Simulation summary

Within r2SCANh, Au₃Na₂KAsP (space group No. 160) (remark: doubtful) is found to have a calculated band gap of 0.93 eV. Within vdW-DF2, NbTa₂Ge₂ (space group No. 127) is found to have a calculated band gap of 0.00 eV. A (001) slab of Sn₂MoO₆ (space group No. 136) (14.6 Å thin film) was studied in PBEsol+DMFT, where its calculated band gap equals 0.44 eV. ZnCu₂SiS₂Te₂ (space group No. 42) was studied in M06-SX, where its calculated band gap equals 1.16 eV. A (100) slab of Sn₂Ge₃SeTe₄ (space group No. 44) (8.4 Å thin film) was studied in HSE12s, where its calculated band gap equals 0.60 eV. Mg2SnGe2O8 (space group C2/m) was studied in HSE, where its calculated band gap equals 4.70 eV. A (001) slab of BeLiN (space group No. 14) (11.8 Å thin film) was studied in r2SCAN+D3(BJ)-ATM, where its calculated band gap equals 1.99 eV. Within HSE12s, a (010) slab of Zn₆Ni₅Ir (space group No. 65) (18.3 Å thin film) is found to have a calculated band gap of 0.00 eV. The (100) surface of GaO (space group Immm) (9.8 Å film) was studied in HSE, where its calculated band gap equals 1.88 eV. A (101̄0) slab of D019 InNi₃ (13.7 Å thin film) was studied in BEEF-vdW, where its calculated band gap equals 0.00 eV. Measurements on bulk InNi3 (P63/mmc) find a band gap of 0 eV (a metal, no gap). The (100) surface of LaSnSe (space group P4/nmm) (16.7 Å film) was studied in HSE12, where its calculated band gap equals 0.00 eV. Within r²SCAN, CuSr₂AsO (space group No. 11) is found to have a calculated band gap of 0.88 eV. Within mBEEF, a free-standing 2D crystal of Ti₂SbTe₂ (space group No. 166) (layer count 2) is found to have a calculated band gap of 0.00 eV. A slab cut parallel to the (0001) plane of CoRu₄ (~11 Å slab cut parallel to {111} of the cubic parent structure, with Fe occupying the outermost Ru sites) was studied in DFT-LDA (remark: doubtful), where its calculated band gap equals 0.00 eV. Within r2SCAN+D3(BJ)-ATM, a (101) slab of Cu₂V (space group No. 139) (9.8 Å thin film) is found to have a calculated band gap of 0.00 eV. Within HSE12s, a (001) slab of FeTeO₃F (space group No. 14) (18.5 Å thin film) (remark: not the ground state) is found to have a calculated band gap of 3.27 eV. Within HISS, a free-standing 2D crystal of YClBr₂ (space group No. 12) (layer count 5) is found to have a calculated band gap of 5.64 eV. A (100) slab of ZrNiGeAs (space group No. 129) (7.4 Å thin film) was studied in HSE, where its calculated band gap equals 0.00 eV. A (112̄0) slab of Co₂Rh₃Ru (space group No. 156) (6.6 Å thin film) was studied in HISS, where its calculated band gap equals 0.00 eV. Within HSE12, CoAg (space group P3m1) is found to have a calculated band gap of 0.00 eV. Within vdW-DF-C09, ReCr2O6 (space group P42/mnm) is found to have a calculated band gap of 0.00 eV. Within HSE, a (101̄1) slab of Pt₃Ru₂ (space group No. 166) (9.4 Å thin film) is found to have a calculated band gap of 0.00 eV. Within HSE, the (010) surface of ZrTiN (space group C2/m) (6.3 Å film) is found to have a calculated band gap of 0.00 eV. Within HSE12s, a slab cut parallel to the (101̄1) plane of W₃Te₄ (approximately 14 Å thick, with Se on the outermost Te sites) is found to have a calculated band gap of 0.00 eV.